DFT results

compound, space group, case, method, remark, result, experimental value
PtPd5 intermetallic, "P-6m2, No. 187", "(11-20) surface, t_film = 5.4 Å", DFT (PBEsol), -, work function 5.2 eV, -
NiAl5 intermetallic, -, "(110)-oriented film, ~8 Å thick, outermost Al replaced by Co", r2SCAN meta-GGA, -, density of states within about 0.2 eV of the Fermi level 0.548 states/eV per atom; spin polarisation near the Fermi level -31.22 %; largest spin moment on one atom 1.801 μB, -
Zr5BSn3, P63/mcm, "Bi substituting for Sn, 1 in 12", HSEsol, -, density of states within about 0.4 eV of the Fermi level 0.491 states/eV per atom, -
Pd3AsSe, C2/m, -, r2SCAN meta-GGA, -, elastic Debye temperature 206.6 K, -
Mn2Fe3Pd3Ni2, P4mm, "(110) surface, 5.7 Å film", HSE06 hybrid DFT, not the ground state, net magnetic moment 2.1 μB per atom, -
rubidium lithium titanium chloride Rb2LiTiCl6, "P-3m1, No. 164", "(10-10) surface, t_film = 12.1 Å", DFT (PBEsol), -, largest spin moment on one atom 0.817 μB, -
X1-Lu2SiO5, -, "zinc replacing silicon (Zn_Si), 1-in-4 replacement", N12-SX, -, theoretical widest gap near the Fermi level 4.273 eV; theoretical gap between filled and empty levels 0.489 eV; net spin moment of the cell 2 μB; largest spin moment on one atom 0.564 μB, undoped Lu2SiO5 (C2/c): optical gap = 6.6 eV (8 K)
Sn3ZnO4, Amm2, "Ga substituting for Zn (site 1 of 2), 1 in 4", r2SCAN+rVV10, -, substitution energy 0.1 eV, -
W3Mo intermetallic, "C2/m, No. 12", "tantalum replacing molybdenum (Ta_Mo), 1-in-8 replacement", HSEsol, -, density of states within about 0.4 eV of the Fermi level 0.351 states/eV per atom, -
cesium palladium gold oxide Cs2PdAuO4, "Amm2, No. 38", "neutral palladium vacancy (V_Pd), cell size N_atoms = 32", r2SCAN meta-GGA, -, density of states within about 0.4 eV of the Fermi level 0.670 states/eV per atom, -
silver cadmium aluminum selenide AgCd2AlSe4, "I-42m, No. 121", "(100) surface, t_film = 15.0 Å", r2SCAN meta-GGA, -, surface energy 0.6 J/m², -
Sc3Ru2Ni intermetallic, "P4/mmm, No. 123", "manganese replacing nickel (Mn_Ni), 1-in-4 replacement", HSE06 hybrid DFT, doubtful: it includes the strain energy of another functional's geometry, substitution energy 1.0 eV, -